Computed values

## wolframite-type GaTaO₄, +0.5% uniaxial strain along [100]
DD-RSH-CAM results
theoretical min. direct gap: 6.612 eV

## GaNbO4 [I-4], -1% uniaxial strain along [110]
hybrid DFT (HSE06) results
theoretical min. direct gap: 6.558 eV

## Ca₃Tl₃SeS₂Cl₃ [Cm, no. 8], -2% uniaxial strain along [100]
DD-r²SCANH results
theoretical min. direct gap: 4.237 eV

## β-GaSe
CAM-B3LYP results
theoretical min. direct gap: 4.361 eV
experiment: smallest direct gap = 1.97 eV (powder, diffuse reflectance)

## BaZnO₂ [R3̄m, no. 166]
DFT-PBEsol results
theoretical min. direct gap: 3.152 eV

## ScC₃O₆H₃ [R3m, no. 160], on the lattice of YC3O6H3
DFT (LDA) results
theoretical min. direct gap: 3.256 eV

## Cs₂Na₂TiTe₄ [C222, no. 21]
DD-RSH-CAM results
theoretical min. direct gap: 3.226 eV

## Zn₅STe₄ [I4̄m2, no. 119]
r²SCAN50 results
theoretical min. direct gap: 4.479 eV

## In₄GaP₅ [I4̄, no. 82], -1.5% uniaxial strain along [100]
N12-SX results
theoretical min. direct gap: 1.762 eV
experiment: unstrained Ga0.2In0.8P (alloy, F-43m): band gap = 1.54 eV (single crystal, 300 K, direct, absorption)

## KTlGeCl₆ [F4̄3m, no. 216], on the lattice of CsKGeCl6
vdW-DF results
theoretical min. direct gap: 1.404 eV

## Cd4SSe2Te [R3m], +2% biaxial strain in the (10-10) plane
r²SCAN+SOC results
remark: doubtful: the gap is so narrow that the bands may be crossed or inverted
theoretical min. direct gap: 0.036 eV

## Al6P5As [C222], +2.4% uniaxial strain along [010], other dimensions held
DD-r²SCANH results
theoretical min. direct gap: 2.378 eV

## ScIn₃AlN₅ [R3m, no. 160], +3% uniaxial strain along [1-100], other dimensions held
DD-RSH-CAM results
theoretical min. direct gap: 1.478 eV

## kesterite Cu₂MgSnS₄
HSEsol results
theoretical min. direct gap: 1.436 eV
experiment: Cu2MgSnS4 (I-4): band gap = 1.55 eV (film, optical absorption)

## ScInAl₂N₄ [P4̄m2, no. 115], +1.6% biaxial strain in the (001) plane
vdW-DF-cx results
theoretical min. direct gap: 2.117 eV

## SiF₄ [I4̄3m, no. 217], at 4 GPa
MVS results
theoretical min. direct gap: 10.37 eV

## Cd₃Zn₂STe₄ [Cm, no. 8]
DFT (r2SCAN) results
theoretical min. direct gap: 1.198 eV

## Sc5GaN6 [Pmmm], on the lattice of Sc5InN6
hybrid DFT (HSE06) results
theoretical min. direct gap: 1.396 eV

## Ba₂ZrPbO₆ [I4/m, no. 87]
hybrid DFT (HSE06) results
theoretical min. direct gap: 3.746 eV

## InSbS₃ [Cmc2₁, no. 36], on the lattice of InAsS3
PBEsol+D3 results
theoretical min. direct gap: 1.238 eV

## Si2N2O [Cmc21], +1.6% biaxial strain in the (100) plane, other dimensions held
GW (G0W0 from PBEsol) results
theoretical min. direct gap: 6.867 eV

## AgCs₂AlF₆ [Fm3̄m, no. 225]
DFT (LDA) results
theoretical min. direct gap: 3.207 eV

## MgZn₃Te₄ [Pm, no. 6]
DFT (r2SCAN) results
theoretical min. direct gap: 1.821 eV
experiment: MgZn3Te4 (alloy, F-43m): band gap = 2.4 eV (UV-vis-NIR transmittance)

## CaP₄ [P2₁/c, no. 14]
SCAN0 results
theoretical min. direct gap: 2.576 eV